Simulation summary

At the rigid-ion Morse (force field) level, Ruddlesden-Popper Ba2ZrO4 in I4/mmm shows a V/N of 17.0 Å3/atom. When it is measured, the volume is 17.16 Å³/atom (diffraction).
At the DFT-PBEsol level, Al2BAs3 in I-4m2, No. 119 (-1% biaxial strain in the (110) plane) shows a minimum optical phonon frequency ω_min at the Γ point (imaginary modes negative) of 77.54 cm^-1, a κ_l,avg (300 K) of 37.88 W m-1 K-1, an in-plane (⊥ c) lattice thermal conductivity at 300 K of 44.52 W m-1 K-1 and an isotropic average of the lattice thermal conductivity tensor at 300 K in the absence of isotopic disorder of 38.26 W m-1 K-1.
At the PET-OMAD-S (machine-learned potential) level, rutile SnO2 (at 3 GPa) shows an elastic modulus C11 of 160.7 GPa, an elastic modulus C12 of 250.8 GPa, an elastic modulus C13 of 151.0 GPa, an elastic modulus C33 of 406.6 GPa and an elastic modulus C44 of 89.77 GPa. As measured, SnO2 (P42/mnm) at ambient pressure has a C11 of 262 GPa (single crystal, ultrasonic pulse superposition), a C33 of 449.6 GPa (single crystal) and a C44 of 103.7 GPa (single crystal). As measured, SnO2 (cassiterite (rutile structure), P42/mnm) at ambient pressure has a C12 of 177.2 GPa (298 K) and a C13 of 155.5 GPa (298 K).
According to DFT-PBEsol, ZrScCo4Si4 in Cmmm, No. 65 has a density of states N(E) averaged over approximately E_F ± 0.4 eV of 0.573 states/eV per atom, a G_Hill of 106.7 GPa, a VRH-averaged elastic modulus E of 268.6 GPa, a frequency of the highest optical mode at Γ in the computed cell of 502.9 cm^-1, a ΔE_mix vs. I4/mmm ScCo2Si2 and I4/mmm ZrCo2Si2 of 1.696 meV per atom and a ν_H of 0.259.